Computed values

According to MACE-MPA-0 (machine-learned potential), As3 Ga4 In1 P2 [I-4m2, No. 119] has a shear modulus (Hill average) of 34.50 GPa, a Young's modulus (Hill average) of 88.43 GPa, an elastic constant C11 of 121.0 GPa, an elastic constant C12 of 29.49 GPa, an elastic constant C13 of 52.92 GPa and an elastic constant C33 of 94.01 GPa.
At the r²SCAN+rVV10 level, P1 S3 Sn1 [R-3, No. 148] shows a lowest optical phonon at the zone centre (negative if imaginary) of 48.33 cm⁻¹.
According to r²SCAN+rVV10, SnPt3S8 [P-3m1] (remark: doubtful: it includes the strain energy of another functional's geometry) has a formation energy of -0.5 eV per atom.
At the r2SCAN meta-GGA level, Ag2 La1 P2 Sr1 [P-3m1, No. 164] shows a volume of 23 Å³ per atom.
According to B1WC, Ag1 Au1 I2 [C2/m, No. 12] has a lowest optical phonon at the zone centre (negative if imaginary) of -33.54 cm⁻¹.
Experiment gives unstrained TaNO (P21/c) a smallest direct gap of 2.67 eV (powder, optical). At the DD-r²SCANH level, beta-TaNO [P2₁/c, No. 14] (biaxial ε∥ = -1%, (001) plane) shows a calculated smallest direct gap of 3.483 eV.
According to r2SCAN meta-GGA, Ga3As2Sb [P63mc] has a calculated band gap of 0.0 eV.
According to HSE06 hybrid DFT, Al1 B2 Ga1 Ta2 [Pm, No. 6] has a volume of 12 Å³ per atom.
According to HSEsol, Pd1 Pt1 Y2 [Fm-3m, No. 225] has a density of states within about 0.2 eV of the Fermi level of 0.502 states/eV per atom and a mean Fermi velocity of 7.679 10⁵ m/s.
At the OFR2 level, Au2 Mn1 [Immm, No. 71] shows a formation energy of -0.2 eV per atom.
Experimentally, VN (NaCl type, Fm-3m) has a band gap of 0 eV (a metal, no gap). At the HSEsol level, WC-type VN [P-6m2] shows a calculated band gap of 0.0 eV.
According to DFT (PBEsol), CsRbAu2Cl2F4 [Cm] (remark: doubtful) has a lattice constant a of 10.21 Å.